Calculated properties

Q: What does r²SCAN give for rhombohedral CsGa<sub>7</sub> (R-3m)?
A: The unit-cell edge length a is 6.636 Å, the lattice constant c is 28.95 Å, the theoretical density is 5.603 g/cm^3, the avg. NN distance r<sub>NN</sub> is 2.724 Å, the shortest center-to-vertex distance in the Cs coordination polyhedron is 3.779 Å and the longest Cs bond length in the first coordination shell is 4.361 Å.
Experiment gives CsGa7 (R-3m) a = 6.62, c = 29.045 Å.

Q: What does HSE give for half-Heusler ZrCoSb (F-43m) (on the lattice of ZrCoBi)?
A: The magnetic moment is 0.0 Bohr magnetons per atom.

Q: What does PBE+D3 give for SiGe2N4 (P21/m) (+2.25% shear strain between [001] and [010])?
A: The conduction-band effective mass is 0.36 m0.

Q: What does PBE+D3(BJ) give for ZrSn3S7Se (P3m1)?
A: The conduction-band effective mass is 0.48 m0.

Task: estimate the PBE+D3(BJ) result for trigonal InGa<sub>3</sub>Se<sub>4</sub> (P3m1).
Answer: calculated VBM–CBM gap 0.6 eV

Q: What does GGA-PBEsol give for hexagonal NbWIr<sub>6</sub> (P-6m2) (uniaxial strain ε = -2% along [0001])?
A: The atomic volume is 14 Å3/atom.

Q: What does PET-OMat-S (machine-learned potential) give for orthorhombic ZrNbTi<sub>2</sub>Si<sub>4</sub> (Cmmm)?
A: The ΔH<sub>f</sub> is -0.5 eV/atom.

Q: What does r²SCAN give for trigonal GaAlP<sub>2</sub> (P3m1) (20 GPa)?
A: The atomic volume is 18 Å3/atom.

Q: What does GGA-PBEsol give for cubic GeTe (Fm-3m)?
A: The atomic volume is 26 Å3/atom.
Measurements on GeTe (Fm-3m) find a volume of 26.81 Å³/atom (diffraction).

Q: What does WC give for hexagonal AgAl (P6<sub>3</sub>/mmc)?
A: The density of states N(E) averaged over approximately E<sub>F</sub> ± 0.2 eV is 0.309 states/eV per atom and the ⟨v<sub>F</sub>⟩ is 8.929 10⁵ m/s.

Q: What does AM05 give for CsPbBr2Cl (P4/mmm) (+2% biaxial strain in the (110) plane) (remark: without LO-TO splitting)?
A: The top zone-centre optical mode is 107 cm-1.

Task: estimate the rev-vdW-DF2 result for In2Ga3N3As2 (R3m).
Answer: unit-cell edge length a 3.139 Å, lattice constant c 60.26 Å, theoretical density 6.111 g/cm^3 and avg. NN distance r<sub>NN</sub> 2.113 Å

Task: estimate the PBE0 result for Ba3SnTi2O9 (P4/mmm).
Answer: calculated smallest valence-to-conduction band gap at the same k-point 4.072 eV

Task: estimate the PET-OMAD-S (machine-learned potential) result for trigonal In<sub>2</sub>GaPAs<sub>2</sub> (P3m1).
Answer: ΔH<sub>f</sub> -0.2 eV/atom

Q: What does r²SCAN give for spinel manganese thiochromite (remark: not the ground state)?
A: The magnetic moment is 1.6 Bohr magnetons per atom.
Measurements on it find a saturation moment per atom of 0.1857 μB (powder, 4.2 K, magnetisation).

Task: estimate the WC result for simple cubic germanium (Pm-3m).
Answer: stiffness matrix element C44 9.32 GPa

Q: What does GGA-PBE give for monoclinic Al<sub>2</sub>Ga<sub>2</sub>P<sub>3</sub>As (Pm) (1.5 GPa)?
A: The hole conductivity effective mass (directional harmonic mean) is 0.296 m0.

Q: What does GGA-PBE give for tetragonal Zr<sub>3</sub>TiO<sub>8</sub> (I-42m)?
A: The unit-cell edge length a is 5.070 Å, the lattice constant c is 10.56 Å, the theoretical density is 5.499 g/cm^3, the avg. NN distance r<sub>NN</sub> is 1.988 Å, the shortest center-to-vertex distance in the Ti coordination polyhedron is 1.859 Å and the longest Ti bond length in the first coordination shell is 1.859 Å.

Q: What does GGA-PBEsol give for trigonal Cu<sub>2</sub>AuCl<sub>3</sub> (P-3m1) (remark: doubtful)?
A: The density of states N(E) averaged over approximately E<sub>F</sub> ± 0.2 eV is 0.204 states/eV per atom.

Q: What does PET-OMat-S (machine-learned potential) give for monoclinic Co<sub>2</sub>Ni<sub>3</sub>Si<sub>10</sub> (C2/m)?
A: The ΔH<sub>f</sub> is -0.4 eV/atom.

Q: What does GGA-PBEsol give for PtPdSi (P-62m) (-1.5% biaxial strain in the (0001) plane)?
A: The density of states N(E) averaged over approximately E<sub>F</sub> ± 0.2 eV is 0.196 states/eV per atom.

Q: What does PBE+D3(BJ) give for trigonal TiSSe (P3m1)?
A: The density of states N(E) averaged over approximately E<sub>F</sub> ± 0.4 eV is 0.400 states/eV per atom.

Q: What does r²SCAN give for trigonal W<sub>2</sub>Cr (P-3m1) (remark: doubtful: it includes the strain energy of another functional's geometry)?
A: The ΔH<sub>f</sub> is 0.6 eV/atom.

Task: estimate the r²SCAN result for TaNbC (P-3m1) (-1.5% biaxial strain in the (11-20) plane).
Answer: atomic volume 14 Å3/atom